{"formula": "rhombohedral ordered Sc₀.₄In₀.₂Al₀.₄N", "sg": "R3m, No. 160", "case": "R3m order with 12% unlike pairs", "xc": "DFT-PBEsol", "calculated density [g cm⁻³]": 5.281, "mean nearest-neighbor separation [angstrom]": 2.152, "lattice constant a [angstrom]": 3.088, "lattice constant c [angstrom]": 75.10}
{"formula": "Hf2TiVO8", "sg": "Cm", "case": "+2% biaxial strain in the (100) plane", "xc": "DFT-r2SCAN", "distance from V to its farthest first-shell neighbor [angstrom]": 2.192, "out-of-plane strain normal to (100) [%]": -1.763}
{"formula": "monoclinic SbPN₂Cl₄", "sg": "Cm, No. 8", "xc": "PET-OMat-S+D3(BJ) (machine-learned potential)", "polycrystalline shear modulus in the Voigt-Reuss-Hill approximation [GPa]": 6.21, "isotropic Young's modulus in the Voigt–Reuss–Hill (VRH) scheme [GPa]": 15.07, "Poisson's ratio ν_H in the Hill approximation": 0.214}
{"formula": "CrSi2", "sg": "P6422", "case": "+2.4% uniaxial strain along [0001]", "xc": "DFT-r2SCAN", "atomic volume [Å³/atom]": 11.7, "measured": "unstrained CrSi2 (P6422): volume = 12.02 Å³/atom (diffraction)"}
{"formula": "monoclinic Nb₃Sc", "sg": "P2/m, No. 10", "xc": "DFT-PBEsol", "remark": "doubtful", "Fermi velocity averaged over the Fermi surface [10⁵ m/s]": 3.098}
{"formula": "hexagonal Co₂Pd", "sg": "P-6m2, No. 187", "xc": "DFT-PBE", "calculated density [g cm⁻³]": 9.869, "mean nearest-neighbor separation [angstrom]": 2.518, "lattice constant a [angstrom]": 2.638, "lattice constant c [angstrom]": 25.04, "mean distance between the palladium site and the 12 closest atoms [angstrom]": 2.649}
{"formula": "hexagonal NiPdSi", "sg": "P-62m, No. 189", "case": "+4.5% uniaxial strain along [0001], other dimensions held", "xc": "DFT-PBEsol", "electronic DOS in a window of about ±0.2 eV centered on the Fermi energy [states/eV per atom]": 0.273, "stress along the uniaxial loading direction (positive for tension) [GPa]": 9.621}
{"formula": "tetragonal Zn₂SiO₄", "sg": "I-42d, No. 122", "case": "+3.6% uniaxial strain along [001]", "xc": "DFT-PBE", "atomic volume [Å³/atom]": 11.7, "measured": "unstrained Zn2SiO4 (R-3): volume = 12.42 Å³/atom (diffraction)"}
{"formula": "alpha-CsPbI3", "sg": "Pm-3m", "xc": "AM05", "orientationally averaged effective hole mass (harmonic average) [m0]": 0.137}
{"formula": "trigonal ordered Ga₀.₁₂₅Al₀.₈₇₅N", "sg": "P3m1, No. 156", "xc": "DFT-PBE", "lattice constant a [angstrom]": 3.139, "lattice constant c [angstrom]": 20.19, "calculated density [g cm⁻³]": 3.571, "mean nearest-neighbor separation [angstrom]": 1.909, "smallest first-neighbour distance of gallium [angstrom]": 1.936, "distance from Ga to its farthest first-shell neighbor [angstrom]": 1.990}
{"formula": "hexagonal ScN", "sg": "P6₃/mmc, No. 194", "xc": "DFT-PBEsol", "E_f [eV/atom]": -1.74, "measured": "ScN (Fm-3m): formation enthalpy = -284.5 kJ/mol (single crystal, 298 K)"}
{"formula": "monoclinic Si₂GeN₄", "sg": "P2₁/m, No. 11", "xc": "GFN1-xTB (tight binding)", "m_e* [m0]": 0.98}
{"formula": "δ-WN", "case": "on the lattice of WC", "xc": "WC+SOC", "electronic DOS in a window of about ±0.2 eV centered on the Fermi energy [states/eV per atom]": 0.529, "Fermi velocity averaged over the Fermi surface [10⁵ m/s]": 6.514}
{"formula": "ZrGeO4", "sg": "I-4m2", "xc": "DFT-PBE", "theoretical E_g [eV]": 3.33}
{"formula": "tetragonal ordered Cd₀.₅Hg₀.₅Se", "sg": "P-4m2, No. 115", "xc": "RPBE", "bulk modulus B [GPa]": 40}
{"formula": "rhombohedral PbAs₂S₂Te₂", "sg": "R3m, No. 160", "xc": "r2SCAN+rVV10", "remark": "doubtful: it includes the strain energy of another functional's geometry", "E_f [eV/atom]": 0.01}
{"formula": "cubic TaMgO₃", "sg": "Pm-3m, No. 221", "xc": "CHGNet 0.3.0 (machine-learned potential)", "v_L (polycrystal) [km s⁻¹]": 6.166, "aggregate shear-wave velocity V_S [km s⁻¹]": 2.715, "Debye temperature (elastic) [K]": 389.3}
{"formula": "orthorhombic VZrSiGe", "sg": "Pmm2, No. 25", "xc": "vdW-DF-cx", "atomic volume [Å³/atom]": 16.2}
{"formula": "trigonal ordered Mg₀.₃₇₅Zn₀.₆₂₅S₀.₈₇₅Se₀.₁₂₅", "sg": "P3m1, No. 156", "case": "+1% biaxial strain in the (11-20) plane", "xc": "DFT-PBEsol", "ΔE vs. the undeformed cell [meV atom⁻¹]": 1.332, "⟨σ_∥⟩ (tension positive) [GPa]": 1.134}
{"formula": "tetragonal NbRuN₂", "sg": "P4/mmm, No. 123", "xc": "DFT-PBE", "softest optical mode frequency at q = 0 (negative if unstable) [1/cm]": -243.0}
{"formula": "cubic AlRu₂Mo", "sg": "Fm-3m, No. 225", "xc": "PET-MAD-S 1.6 (machine-learned potential)", "remark": "without LO-TO splitting", "highest-frequency Γ mode without LO–TO splitting [1/cm]": 301}
{"formula": "tetragonal InCsCl₄", "sg": "P4₂/nmc, No. 137", "case": "-2.25% biaxial strain in the (001) plane", "xc": "DFT-PBEsol", "ΔE vs. the undeformed cell [meV atom⁻¹]": 2.719, "⟨σ_∥⟩ (tension positive) [GPa]": -0.464}
{"formula": "trigonal ZnMnSe₂", "sg": "P3m1, No. 156", "xc": "revPBE", "net magnetization [μB per atom]": 1.25}
{"formula": "TaVO5", "sg": "Pm", "case": "on the lattice of TaNbO5", "xc": "PBEsol+U", "remark": "doubtful", "orientationally averaged effective hole mass (harmonic average) [m0]": 2.517}
{"formula": "Ba3ZrNb2O9", "sg": "P4/mmm", "xc": "MACE-MPA-0 (machine-learned potential)", "softest optical mode frequency at q = 0 (negative if unstable) [1/cm]": 60.10}
{"formula": "orthorhombic MoW₂NbS₈", "sg": "Imm2, No. 44", "case": "-3% uniaxial strain along [001]", "xc": "GFN1-xTB (tight binding)", "remark": "doubtful: the average over energy may be far from the value at the Fermi level itself, and can even change the other way", "electronic DOS in a window of about ±0.4 eV centered on the Fermi energy [states/eV per atom]": 0.362}
{"formula": "rhombohedral Os₂LiRb₂O₆", "sg": "R-3, No. 148", "xc": "DFT (LDA)", "largest single-site spin moment (m_max) [Bohr magnetons]": 0.340}
{"formula": "B5N3P2", "sg": "R3m", "xc": "PET-MAD-S 1.6 (machine-learned potential)", "bulk modulus B [GPa]": 239}
{"formula": "monoclinic MnCaNaF₆", "sg": "C2/c, No. 15", "xc": "DFT-r2SCAN", "theoretical band gap on the k-point mesh, which may exceed the true gap (0 if below 0.1 eV) [eV]": 0.90}
{"formula": "monoclinic ordered Sc₀.₇₅In₀.₂₅N", "sg": "C2/m, No. 12", "case": "+1.6% biaxial strain in the (100) plane, other dimensions held", "xc": "DFT-PBE", "mean nearest-neighbor separation [angstrom]": 2.265, "smallest first-neighbour distance of indium [angstrom]": 2.362, "distance from In to its farthest first-shell neighbor [angstrom]": 2.375}
{"formula": "hexagonal diamond Si", "case": "+2.4% biaxial strain in the (0001) plane", "xc": "SCC-DFTB (tight binding)", "ΔE vs. the undeformed cell [meV atom⁻¹]": 15.89, "⟨σ_∥⟩ (tension positive) [GPa]": 5.035}
{"formula": "trigonal ordered Ge₀.₅Si₀.₅O₂", "sg": "P-3m1, No. 164", "xc": "DFT-HSE06", "theoretical E_g (direct) [eV]": 5.635}